Computed values

Formula & Symmetry & System & Functional & Remark & Result & experiment \\
\hline
C12H10Cl2HgN2O4 & P-1 & at 2 GPa & HSE06+D3 & - & computed E_gap 3.20 eV & - \\
In3Al2Ga2P2As5 & Cm & - & r2SCAN & - & computed lowest direct band-gap energy E_dir 1.119 eV & - \\
MgPdBN & P4/nmm & - & PET-OMat-S (machine-learned potential) & - & V/N 12.3 Å^3/atom & - \\
K2MgCl2Br2 & I4/mmm & - & PET-OMat-S (machine-learned potential) & - & bulk modulus K 20 GPa & - \\
C2HgN2Se2 & P21/c & [010] axis strained uniaxially by -2% & PET-OMAD-S+D3(BJ) (machine-learned potential) & - & strain energy per atom 0.389 meV atom⁻¹; uniaxial normal stress (compression negative) -0.342 GPa & - \\
α-NbPd3 & - & +3% (110) biaxial strain & PET-OMAD-S (machine-learned potential) & - & V/N 15.6 Å^3/atom & unstrained NbPd3 (I4/mmm): volume = 15.01 Å³/atom (diffraction) \\
aluminum tantalum carbide (Al2TaC2) & C2/m & Immm ordering & RPA@r2SCAN & - & energy relative to the ordered C2/c structure 43.64 meV atom⁻¹ & - \\
CuTiO3 (copper titanate) & Pnma & - & PBEsol & - & V/N 9.7 Å^3/atom & - \\
BP (boron phosphide) & P42/mnm & - & GFN1-xTB (tight binding) & - & hole effective mass (harmonic mean over directions) 0.316 mₑ & - \\
MnFeNi6 & P4/mmm & - & PET-OMat-S (machine-learned potential) & - & Voigt–Reuss–Hill shear modulus 93.25 GPa; Young's modulus E in the Hill approximation 236.5 GPa; elastic stiffness c11 242.5 GPa; elastic stiffness c12 131.8 GPa; elastic stiffness c13 134.7 GPa; elastic stiffness c33 242.9 GPa & - \\
intermetallic W2Au & C2/m & - & r2SCAN-L & doubtful: it includes the strain energy of another functional's geometry & E_f 0.40 eV/atom & - \\
CsBrI6 & C2/m & - & PBEsol & - & E_f -0.67 eV/atom & - \\
intermetallic Ti3Mn2Pd & P4/mmm & - & PBEsol & - & V/N 13.5 Å^3/atom & - \\
intermetallic Sc4RhCu2In & R-3m & at p = 16 GPa & SG4 & - & N(E) within ~0.2 eV of E_F 0.634 states/eV per atom & - \\
thiourea (CH4N2S) & Pnma & [001] axis strained uniaxially by +2.4% & HSE06+D3 & - & V/N 11.0 Å^3/atom & unstrained CH4N2S (Pnma): volume = 11.27 Å³/atom (diffraction) \\
barium manganese oxide (Ba2MnO3) & P-3m1 & - & LDA+U & - & largest atomic spin magnetic moment 4.734 μ_B & - \\